First-principles data

- SnGa2Co6Mn3 (space group P-3m1, trigonal): DFT-PBEsol total magnetic moment per atom 1.10 Bohr magnetons per atom
- Co2Pd (space group Immm), -1.5% biaxial strain in the (001) plane: DFT-PBEsol total magnetic moment per atom 1.26 Bohr magnetons per atom
- Ru3Co4Ni (space group Amm2): rSCAN total magnetic moment per atom 0.93 Bohr magnetons per atom
- Pd2Pt3Co5 (space group P2/m, monoclinic), opposite spins on successive (010) layers: LDA (VWN) total magnetic moment per atom 0.00 Bohr magnetons per atom
- Zr2VSe6 (space group P-3m1, trigonal): DFT (LDA) total magnetic moment per atom 0.12 Bohr magnetons per atom
- AlFe2W (space group Fm-3m, cubic): DFT-PBEsol (remark: not the ground state) total magnetic moment per atom 0.22 Bohr magnetons per atom
- LaYCr2O6 (space group R3), at 7.5 GPa: DFT-PBEsol total magnetic moment per atom 0.00 Bohr magnetons per atom
- Cr3LiO2F6 (space group P21/c, monoclinic): PBE+U total magnetic moment per atom 0.25 Bohr magnetons per atom
- pseudobrookite ferric titanate: PBE+U total magnetic moment per atom 0.00 Bohr magnetons per atom
- VRbF5 (space group Pmc21, orthorhombic): PBE+U total magnetic moment per atom 0.00 Bohr magnetons per atom
- FeCdO2 (space group P4/mmm, tetragonal), under 3 GPa pressure: PW91+U total magnetic moment per atom 0.99 Bohr magnetons per atom
- FeCr3O6 (space group Cmc21, orthorhombic): PBE+U total magnetic moment per atom 0.20 Bohr magnetons per atom
- Sb2MnFeO6 (space group R3, rhombohedral), ε_[0001] = +3%, uniaxial: DFT-PBEsol (remark: doubtful) total magnetic moment per atom 0.10 Bohr magnetons per atom
- VHfO4 (space group Cmmm, orthorhombic): PW91 total magnetic moment per atom 0.17 Bohr magnetons per atom
- FeCo2Pd (space group P4mm): TPSS total magnetic moment per atom 1.65 Bohr magnetons per atom
- Sb2IrCoO6 (space group P4mm, tetragonal): r2SCAN+rVV10 total magnetic moment per atom 0.37 Bohr magnetons per atom
- NiPtFeMn (space group Pmmm, orthorhombic): TPSS total magnetic moment per atom 1.83 Bohr magnetons per atom
- tetragonal perovskite SRO (space group I4/mcm, tetragonal): LAK total magnetic moment per atom 0.40 Bohr magnetons per atom; vs lab value: SrRuO3 (orthorhombic distorted perovskite (GdFeO3 type), Pnma): saturation moment per atom = 0.28 μB (high-field magnetization)
- Ge2V2Te5 (space group P-3m1, trigonal), ε_biax = -0.5% in the (0001) plane: rVV10 total magnetic moment per atom 0.45 Bohr magnetons per atom
- VMoS3Se (space group P3m1, trigonal), biaxially strained by -3.6% in the (0001) plane, cell otherwise fixed: DFT (LDA) total magnetic moment per atom 0.00 Bohr magnetons per atom
- calcite-type titanium borate (space group R-3c, rhombohedral): TPSS total magnetic moment per atom 0.20 Bohr magnetons per atom
- Pd6FeMn (space group Fm-3m, cubic), using the MnFeNi6 cell parameters: AM05 total magnetic moment per atom 0.98 Bohr magnetons per atom
- VTiO4 (space group Pc, monoclinic): DFT-PBE total magnetic moment per atom 0.17 Bohr magnetons per atom
- Bi2VSr (space group I4/mmm, tetragonal): DFT-PBEsol total magnetic moment per atom 0.73 Bohr magnetons per atom